First-principles data

A15 V3Sn (No. 223), uniaxial strain ε = -1% along [110] by r²SCAN (remark: without LO-TO splitting) -> ω_max(Γ) 267 cm-1
LiInRuH6 (No. 149) by HSE -> calculated minimum vertical band gap 3.215 eV
Ga5NAs4 (No. 82) by HSE (remark: without LO-TO splitting) -> ω_max(Γ) 532 cm-1
Ge5Si3C6 (Cm) by optB88-vdW -> calculated band-gap energy 0.00 eV
H2InBr5 (No. 1) by r2SCAN+D3(BJ) -> highest zone-center phonon frequency of the computed cell 2389 cm-1
CdZn5Te6 (No. 115) by r²SCAN (remark: without LO-TO splitting) -> ω_max(Γ) 197 cm-1
CuNiIn3 (No. 156), using the PdNiIn3 cell parameters by r²SCAN -> phonon-limited basal-plane resistivity at 300 K 7.149 μΩ·cm, ρph(300 K) along c 11.31 μΩ·cm, λep 0.205, electron MFP at 300 K 20.79 nm
CdHgZn2S4 (R3m) by MACE-MPA-0 (machine-learned potential) -> lowest optical phonon frequency at Γ (imaginary shown as negative) 30.77 cm-1
MgHfIr2 (No. 225) by LAK -> cell volume per atom 16.3 Å³ per atom
MgHfIrAl (F-43m), on the lattice of MgHfIrGa by GGA-PBEsol -> calculated band-gap energy 0.00 eV
K2HfBr6 (No. 12), using the Tl2HfBr6 cell parameters by GGA-PBEsol -> average high-frequency dielectric constant 3.578, orientationally averaged refractive index in the long-wavelength limit 1.892
FrTl2NbS4 (I-42m), +0.8% uniaxial strain along [110] by r²SCAN -> calculated minimum vertical band gap 2.832 eV
ordered RuAl0.75In2.25 (No. 1) by r²SCAN -> lowest optical phonon frequency at Γ (imaginary shown as negative) 46.36 cm-1
CdP2 (Pna21), -1% uniaxial strain along [010] by HLE16 -> average high-frequency dielectric constant 7.162, orientationally averaged refractive index in the long-wavelength limit 2.676 [observed: unstrained CdP2 (P43212): refractive index = 3.422 (single crystal, at 632.8 nm, in the basal plane, 293 K); unstrained CdP2 (tetragonal): electronic permittivity = 7.7 (single crystal, along c, 300 K, infrared reflectivity oscillator fit)]
PbLa2TiO6 (No. 14) by GGA-PBEsol -> cell volume per atom 14.4 Å³ per atom
Hf2PdSi2 (Immm) by LDA -> DOS near EF (about ±0.4 eV) 0.549 states/eV per atom
MgRuPb2O6 (No. 12) by GGA-PBEsol (remark: without LO-TO splitting) -> ω_max(Γ) 696 cm-1
NaAg3TiS4 (No. 215) by rev-vdW-DF2 -> cell volume per atom 24.1 Å³ per atom
Lu2CuO4 (No. 64), using the La2CuO4 cell parameters by LDA+SOC -> calculated band-gap energy 0.00 eV
LaNi4Ga (Cmmm) by HSE -> Debye temperature from elastic wave velocities 356.0 K
AlHfPtPd (No. 216) by vdW-DF-cx -> DOS near EF (about ±0.2 eV) 0.547 states/eV per atom, average Fermi velocity 5.043 10⁵ m/s
Al2BiPTe4 (No. 10) by GGA-PBEsol -> DOS near EF (about ±0.2 eV) 0.440 states/eV per atom, Voigt–Reuss–Hill shear modulus 18.38 GPa, modulus of elasticity (Hill average) 49.64 GPa, VRH Poisson's ratio 0.350, longitudinal sound speed in the polycrystalline material 3.521 km s⁻¹, polycrystalline transverse sound velocity 1.691 km s⁻¹
ordered In0.2Ga0.8Sb (No. 160), (0001) in-plane biaxial strain of -1.2% by HSE -> calculated band-gap energy 0.47 eV
Ti3Cu (Pm-3n) by EAM (force field) (remark: without LO-TO splitting) -> ω_max(Γ) 439 cm-1